crystal  symmetry  case  theory  remark  result  experiment
ordered Mg0.8Cd0.2Te  No. 160  -  MACE-MPA-0 (machine-learned potential)  -  lowest zone-centre optic mode frequency (negative when imaginary) 21.99 cm^-1  -
InGaPAs  No. 115  -3.6% biaxial strain parallel to (110)  DFT-PBE  without LO-TO splitting  ω_max(Γ) 338 cm^-1  -
VPtNi  No. 47  -  DFT (LDA)  -  density of states within about 0.2 eV of the Fermi energy 0.808 states/eV per atom  -
NiPt2  Fm-3m  -  revPBE  -  magnetic moment per atom 0.61 Bohr magnetons per atom  -
orthorhombic ZnSiN2  No. 33  -3% [010] uniaxial strain  DFT-PBEsol  -  effective mass of electrons 0.34 m₀  -
ordered Cd0.5Hg0.5Te  No. 156  under 1 GPa pressure  MACE-MPA-0+D3(BJ) (machine-learned potential)  without LO-TO splitting  ω_max(Γ) 144 cm^-1  -
InGaPSb  R3m  -  DFT-PBE  doubtful  elastic constant C44 25.62 GPa; Voigt-Reuss-Hill Poisson ratio ν_VRH 0.263; theoretical Vickers hardness (Hv, empirical model) 4.351 GPa; isotropic aggregate VP 4.245 km s⁻¹; transverse elastic wave velocity in the polycrystal 2.406 km s⁻¹; Debye temperature (elastic) 261.9 K  -
Pb3NiTa2O9  No. 8  -  DFT-r2SCAN  -  magnetic moment per atom 0.13 Bohr magnetons per atom  -
spinel CdIn2O4  No. 227  -  DFT (LDA)  doubtful: it includes the strain energy of another functional's geometry  ΔHf -1.64 eV per atom  -
paraelectric LiNbO3  -  +1.5% biaxial strain parallel to (0001)  DFT-PBEsol  -  computed lowest direct bandgap 2.529 eV  unstrained LiNbO3 (R3c): smallest direct gap = 3.9 eV (single crystal, 298 K, direct transition)
ordered MgS0.5Se0.5  No. 156  -  mBJ  doubtful  mh* (harmonic average over directions) 0.867 m₀  -
NbZrSi2O8  No. 119  -  TPSS  doubtful  density of states within about 0.4 eV of the Fermi energy 0.228 states/eV per atom  -
Mg3Cd3SeTe5  No. 156  -  DFT-PBEsol  -  mh* (harmonic average over directions) 0.288 m₀; Voigt–Reuss–Hill shear modulus 12.43 GPa; polycrystalline Young's modulus (Hill) 33.81 GPa; elastic constant C11 57.76 GPa; elastic constant C12 33.71 GPa  -
zinc blende InSb  -  -  WC  -  volume 34.3 Å³ per atom  volume = 33.85 Å³/atom (diffraction)
ordered Hf0.5Ti0.5O2  No. 12  +3% [010] uniaxial strain, lateral dimensions fixed  DFT-PBE  -  computed energy band gap 2.60 eV  Hf0.5Ti0.5O2 (orthorhombic, Pbcn): optical gap = 3.42 eV (film, as deposited, indirect allowed transition, XPS Hf:Ti 0.48:0.52, optical absorption)
NiZn4  No. 139  -  DFT-PBEsol  -  lowest zone-centre optic mode frequency (negative when imaginary) 73.01 cm^-1  -